## CuHfS4Y (Imma), fixed ScCuHfS4 cell
r²SCAN+D3(BJ)-ATM results
remark: doubtful: the gap is so narrow that the bands may be crossed or inverted
calculated lowest direct bandgap: 0.095 eV

## zinc-blende GeSi (F-43m), at p = 4.5 GPa
r²SCAN results
calculated lowest direct bandgap: 2.671 eV

## AuCuK2O4 (Amm2)
DD-r²SCANH results
calculated lowest direct bandgap: 4.237 eV

## Al4AsB2P5 (P3m1), under biaxial strain of +1.5% in the (0001) plane
vdW-DF-cx results
calculated lowest direct bandgap: 0.683 eV

## Mg2Zn2STe3 (Pmm2), +2% uniaxial strain along [100]
HSE06 results
calculated lowest direct bandgap: 2.174 eV

## indium orthoniobate (I41/a)
HSE06 results
calculated lowest direct bandgap: 3.945 eV

## La4C3 (I-43d)
HSE06 results
calculated lowest direct bandgap: 0.897 eV

## IrAlS (Pmn21), on the lattice of IrGaS
SOGGA results
calculated lowest direct bandgap: 0.885 eV

## HfS6Sn2 (P-31m)
HSE06+D3(BJ) results
calculated lowest direct bandgap: 1.765 eV

## Cl6Mo (P-31m), at p = 0.5 GPa
PBE0 results
calculated lowest direct bandgap: 2.665 eV

## TlNbOBr4 (C2), +3.6% shear strain between [010] and [100]
HSE06 results
calculated lowest direct bandgap: 2.103 eV

## ClSbSe (R3m)
DD-PBE0 results
calculated lowest direct bandgap: 1.423 eV

## Cs3KSe2 (P-4m2)
PBEsol0 results
calculated lowest direct bandgap: 3.264 eV

## Au2Ga2Se3S (Pm)
HSE06+D3 results
calculated lowest direct bandgap: 2.116 eV

## BaCd2La4O10Sr (I422)
TASK results
calculated lowest direct bandgap: 4.191 eV

## rhombohedral C3S
AM05 results
calculated lowest direct bandgap: 3.439 eV

## AlIn3P4 (I-42m), under biaxial strain of -2.4% in the (100) plane, other dimensions fixed
HISS+SOC results
calculated lowest direct bandgap: 2.526 eV
observed: AlIn3P4 (alloy, P63mc): band gap 2.05 eV (nanostructure, 300 K, cathodoluminescence)

## Cd3Se2Te3Zn2 (R3m), under biaxial strain of +1.5% in the (0001) plane
M06-SX results
calculated lowest direct bandgap: 1.266 eV

## Zn7S3Te4 (Imm2), +1.5% shear strain between [001] and [100]
r²SCAN results
calculated lowest direct bandgap: 1.133 eV

## AgAlHg2SSe3 (Cm)
r²SCAN results
calculated lowest direct bandgap: 0.568 eV

## B4P2AsSb (P-4m2)
r²SCAN+D4 results
calculated lowest direct bandgap: 0.975 eV

## chalcopyrite silver indium disulfide (I-42d), uniaxially strained by +2% along [100]
SCAN results
calculated lowest direct bandgap: 0.776 eV
observed: unstrained AgInS2 (I-42d): band gap 1.87 eV (300 K)

## Ba4Cd2Sb3P (Cm)
HSE06 results
calculated lowest direct bandgap: 1.152 eV
hole effective mass m_h* harmonically averaged over directions: 0.368 m_0

## In2Se5Sn (P1)
HSE06 results
calculated lowest direct bandgap: 1.817 eV

## FH4Li5 (C2/m)
HSE06 results
calculated lowest direct bandgap: 5.294 eV
hole effective mass m_h* harmonically averaged over directions: 0.782 m_0

## Cl8Ge2Ti (C2/m)
HSE06 results
calculated lowest direct bandgap: 2.338 eV

## Ga2InN3 (P3m1), fixed InAl2N3 cell
HSE06 results
calculated lowest direct bandgap: 1.877 eV

## magnesium ditantalate (C2/m)
HSE06 results
calculated lowest direct bandgap: 6.188 eV
observed: MgTa2O6 (P42/mnm): band gap 4.28 eV (absorption edge in optical transmission)

## MgS4Zn3 (P-43m), under biaxial strain of -1.5% in the (001) plane
OFR2 results
calculated lowest direct bandgap: 2.530 eV
observed: Zn0.75Mg0.25S (alloy, P63mc): band gap 3.95 eV (film, 300 K, optical transmission)

## cubic antiperovskite Mg3NSb, at p = 5 GPa
HSE06 results
calculated lowest direct bandgap: 1.577 eV
observed: Mg3NSb (Pm-3m): smallest direct gap 1.3 eV (film, 295 K, optical absorption onset)

## hexagonal molybdenum(IV) telluride, ε = +1% along [11-20], all other strain components zero
optB86b-vdW results
calculated lowest direct bandgap: 0.961 eV
observed: unstrained MoTe2 (P63/mmc): smallest direct gap 1.06 eV (spectroscopic ellipsometry)

## Ag2AlBO4 (I-4)
LDA results
calculated lowest direct bandgap: 1.129 eV